{"compound": "rhombohedral yttrium monoaluminate", "space_group": "R-3c", "measured": "YAlO3 (P63/mmc): volume = 12.34 Å³/atom (diffraction)", "method": "PBEsol+D3(BJ)-ATM", "average volume per atom [Å^3/atom]": 10}
{"compound": "rutile germanium(IV) oxide", "measured": "volume = 9.21 Å³/atom (diffraction)", "method": "PBEsol", "average volume per atom [Å^3/atom]": 9}
{"compound": "tetragonal CaPbSn2Se6", "space_group": "P4/mmm", "method": "PBEsol", "average volume per atom [Å^3/atom]": 28}
{"compound": "monoclinic RuCoNi", "space_group": "C2/m", "system": "+3% uniaxial strain along [010]", "method": "MACE-MPA-0 (machine-learned potential)", "average volume per atom [Å^3/atom]": 12}